| Compound | Space group | System | experiment | Theory | Remark | Result |
|---|---|---|---|---|---|---|
| Ag5Te2Se | C2/c, No. 15 | ε_biax = +2.4% in the (001) plane | - | r2SCAN | - | unit-cell parameter a 4.750 Å; unit-cell edge length b 14.02 Å; lattice parameter c 13.04 Å; mass per unit volume 6.684 g/cm3; nearest-neighbor distance averaged over all atoms 2.668 Å; distance from tellurium to the closest atom in its first coordination shell 2.755 Å |
| C3H5N9 | P-1, No. 2 | - | - | r2SCAN+D3(BJ) | - | effective mass of electrons 2.33 m₀ |
| Sn3Ti2S5Se5 | Cm, No. 8 | - | - | LDA | doubtful: it includes the strain energy of another functional's geometry | E_form -0.73 eV per atom |
| Al5Co4Mn | P4/mmm, No. 123 | uniaxial strain ∥ [100]: -0.75% | - | PET-OMat-S (machine-learned potential) | - | cell volume per atom 11.8 Å³/atom |
| Co7Mn | Fm-3m, No. 225 | - | - | OFR2 | - | electronic DOS in a window of about ±0.2 eV centered on the Fermi energy 1.048 states/eV per atom; spin polarisation in the vicinity of the Fermi level -33.05 %; largest on-site spin moment 2.818 μB |
| In2Ni3PdZr2 | P-4m2, No. 115 | - | - | HSE06 | - | bulk modulus 150 GPa |
| MnCo4Pd4 | I4/mmm | - | - | MACE-MPA-0 (machine-learned potential) | without LO-TO splitting | highest phonon wavenumber at q = 0 (without LO–TO splitting) 242 1/cm |
| B2 RuV | Pm-3m, No. 221 | - | - | r2SCAN | - | C44 103.8 GPa; ν_VRH 0.354; aggregate compressional wave velocity VP 6.401 km/s; shear sound speed (polycrystalline) 3.040 km/s; Debye temperature from elastic constants 429.7 K |
| InNi4La2Si3 | P-4m2, No. 115 | uniaxial strain ∥ [100]: -1.5% | - | PBEsol | - | cell volume per atom 16.6 Å³/atom |
| Sn3Ni2Co | P-3m1, No. 164 | - | - | PBEsol | - | C33 156.1 GPa; C44 26.67 GPa; ν_VRH 0.428; aggregate compressional wave velocity VP 4.074 km/s; shear sound speed (polycrystalline) 1.446 km/s; Debye temperature from elastic constants 197.1 K |
| NiCuPt | P3m1, No. 156 | - | - | HSE06 | doubtful | E_form -0.10 eV per atom |
| HfSiGe2O8 | P-1, No. 2 | ordering with P-1 symmetry, 50% of pairs unlike | - | r2SCAN | - | orientationally averaged effective hole mass (harmonic average) 1.547 m₀; energy per atom referenced to the C2/m-ordered phase with 67% unlike pairs 17.99 meV per atom |
| SnCr2MnO6 | R3, No. 146 | - | - | PBEsol+DMFT | - | max. long-lived d moment (PM state) 4.828 μB; instantaneous d-shell moment (maximum over sites) 4.844 μB |
| BeCdSeTe | R3m, No. 160 | - | - | r2SCAN | - | lowest optical phonon frequency at Γ (imaginary shown as negative) 50.31 1/cm |
| wurtzite ZnTe | P63mc | +2% uniaxial strain along [11-20] | unstrained ZnTe (P63mc): volume 27.59 Å³/atom (diffraction) | PBEsol | - | cell volume per atom 28.0 Å³/atom |
| ZnHgPbTe3 | I4mm, No. 107 | under an applied pressure of 4 GPa | - | OFR2 | - | electronic DOS in a window of about ±0.2 eV centered on the Fermi energy 0.452 states/eV per atom |
| Ti2GaC MAX phase | P63/mmc | +1.2% uniaxial strain along [0001] | - | LDA | - | electronic DOS in a window of about ±0.2 eV centered on the Fermi energy 0.352 states/eV per atom |
| TiAu2 | I4/mmm | -0.75% biaxial strain in the (110) plane | - | SOGGA | - | net magnetization 0.08 μB per atom |
| C14H14N4O4 | P-1, No. 2 | ε_biax = +1.5% in the (100) plane | - | HSE06+D3 | - | unit-cell parameter a 4.608 Å; unit-cell edge length b 8.875 Å; lattice parameter c 9.084 Å; mass per unit volume 1.460 g/cm3; nearest-neighbor distance averaged over all atoms 1.134 Å; distance from nitrogen to the closest atom in its first coordination shell 1.245 Å |
| AlIn3O6 | Cmc21, No. 36 | - | - | M06-SX | - | computed band gap 2.82 eV |
| V2GeO6 | C2/m, No. 12 | ferromagnetically ordered | - | PBEsol | - | cell volume per atom 10.1 Å³/atom |
| Cd2HgZnSe4 | Ima2 | - | - | Stillinger-Weber (force field) | - | cell volume per atom 26.5 Å³/atom |
| GeSiC | I-4m2, No. 119 | ε_biax = +3% in the (001) plane | - | r2SCAN | doubtful | energy difference ΔE with respect to the unstrained lattice 19.95 meV per atom |
| Ga2Cr5Ti | P-4m2, No. 115 | uniaxial strain ∥ [100]: -1.5% | - | r2SCAN | - | cell volume per atom 12.3 Å³/atom |
| GaBiAs2 | R3m, No. 160 | - | - | PET-OMat-S (machine-learned potential) | doubtful: it includes the strain energy of another functional's geometry | E_form 0.06 eV per atom |
| Se | Pm-3m, No. 221 | - | Se (P3121): band gap 1.8 eV (298 K) | HSE06 | - | computed band gap 0.00 eV |
| Cu3CS4 | I-42m, No. 121 | uniaxial strain ∥ [001]: +0.5% | - | PBEsol | - | cell volume per atom 15.0 Å³/atom |
| AlIrTiCa | P4/nmm, No. 129 | - | - | optB88-vdW | doubtful: it includes the strain energy of another functional's geometry | energy relative to the ordered F-43m structure 82.19 meV per atom |
| MoV2Te6 | C2/m, No. 12 | uniaxial strain ∥ [100]: +1.5% | - | r2SCAN+D3(BJ) | - | unit-cell parameter a 17.43 Å; unit-cell edge length b 3.548 Å; lattice parameter c 7.962 Å; mass per unit volume 7.046 g/cm3; nearest-neighbor distance averaged over all atoms 2.623 Å; distance from tellurium to the closest atom in its first coordination shell 2.542 Å |
| Si3Se4 | C2/m, No. 12 | - | - | HSE06 | - | computed band gap 0.00 eV |
| Ga2Cu4AgLiS8 | Amm2, No. 38 | ε_biax = +2% in the (010) plane | - | PET-OMAD-S (machine-learned potential) | - | cell volume per atom 18.8 Å³/atom |
| ScNbCN | P-6m2 | - | - | vdW-DF3-opt2 | - | computed band gap 0.00 eV |